Computed values

* rhombohedral CdGaSbS (#160), (112̄0) plane strained biaxially by -0.8%: PET-MAD-S 1.6 (machine-learned potential) ΔE vs. the undeformed cell 1.040 meV/atom, average in-plane stress (σxx + σyy)/2 (tensile > 0) -0.791 GPa
* trigonal SrSnTeO₆ (#149): r2SCAN frequency of the lowest Γ-point optical mode (negative values denote imaginary frequencies) 127.5 cm⁻¹, orientation-averaged phonon thermal conductivity at 300 K 8.011 W/(m·K), basal-plane (⊥ c) lattice thermal conductivity at T = 300 K 9.920 W/(m·K), lattice thermal conductivity κL along c at 300 K 4.193 W/(m·K), directionally averaged lattice thermal conductivity at 300 K without isotope scattering 8.129 W/(m·K)
* enargite Cu₃AsS₄: HSE06 (remark: doubtful: the result may owe much to the strain of another method's geometry) computed Eg^dir 0.979 eV [experiment: smallest direct gap 1.44 eV (optical and photocurrent spectra)]
* δ-AuSn, ε_[112̄0] = +1%, uniaxial: PBEsol (remark: doubtful: the k-mesh, or the interpolation on it, may be too coarse) bulk resistivity at room temperature 11 μΩ·cm [experiment: unstrained AuSn (P63/mmc): resistivity 11.1 μΩ cm (298 K)]
* trigonal Mn₆N (#162), (0001) plane strained biaxially by +0.8%: PBEsol cell volume per atom 10 Å^3/atom
* monoclinic ZnCd₃Hg₂Se₄Te₂ (#8): r2SCAN computed band gap Eg 0.0 eV
* tetragonal K₃RbSr₄Bi₄ (#107): r2SCAN conduction-band effective mass 0.19 mₑ
* rhombohedral MgZnO₂ (#160), (101̄0) plane strained biaxially by +1.2%: PBEsol ΔE vs. the undeformed cell 1.635 meV/atom, average in-plane stress (σxx + σyy)/2 (tensile > 0) 2.209 GPa
* alpha-Ga2O3 (R-3c), +4.5% uniaxial strain along [1-100], other dimensions held: PET-OMat-S (machine-learned potential) ΔE vs. the undeformed cell 19.90 meV/atom, uniaxial stress (+ tensile, − compressive) 13.18 GPa
* monoclinic Pb₃S₂Se (#15), (001) plane strained biaxially by -0.8%: PET-OMat-S (machine-learned potential) (remark: without LO-TO splitting) highest-frequency Γ mode without LO–TO splitting 203 cm⁻¹
* Sn2Pb3Se6 (C2): PBEsol bulk modulus B 31 GPa
* tetragonal ScZrTi₂As₂ (#107): MACE-MPA-0 (machine-learned potential) shear modulus (VRH average) 72.64 GPa, Hill Young's modulus EH 185.6 GPa, elastic stiffness coefficient c11 192.1 GPa, elastic stiffness coefficient c12 106.8 GPa, elastic stiffness coefficient c13 99.68 GPa, elastic stiffness coefficient c33 266.4 GPa
* cubic TaN (#221): MS0 electronic density of states near the Fermi level (within about 0.4 eV) 0.641 states/eV per atom
* cubic TiIrZnAl (#216): PBEsol computed Eg^dir 0.926 eV
* hexagonal NbWS₂Te₂ (#187): rVV10 elastic stiffness coefficient c33 54.35 GPa, elastic stiffness coefficient c44 12.76 GPa, ν_VRH 0.273
* trigonal CaSn₂ (#164), ε_[112̄0] = +1.5%, uniaxial: LDA (remark: without LO-TO splitting) highest-frequency Γ mode without LO–TO splitting 162 cm⁻¹
* orthorhombic PbO (#62), under 2 GPa: LDA frequency of the lowest Γ-point optical mode (negative values denote imaginary frequencies) 15.50 cm⁻¹
* monoclinic InAlGaAs₂Sb (#8): PBEsol cell volume per atom 27 Å^3/atom
* ZnSiN2 (R-3m): LDA frequency of the lowest Γ-point optical mode (negative values denote imaginary frequencies) 127.6 cm⁻¹
* MoVTe4 (P-6m2), -3% uniaxial strain along [1-100]: r2SCAN maximum site-projected spin moment 1.197 μB
* Ti5Pb (Cmmm): r2SCAN frequency of the lowest Γ-point optical mode (negative values denote imaginary frequencies) 115.3 cm⁻¹
* orthorhombic BiSbS₂O₂ (#63): WC (remark: doubtful: it includes the strain energy of another functional's geometry) formation energy referenced to the I4/mmm phases of BiSO and SbSO -8.203 meV/atom
* orthorhombic Ga₃P₂As (#31), at the lattice parameters of Al₃P₂As: SOGGA11-X computed Eg^dir 3.746 eV
* Al3N2P (Imm2): TASK conduction-band effective mass 0.26 mₑ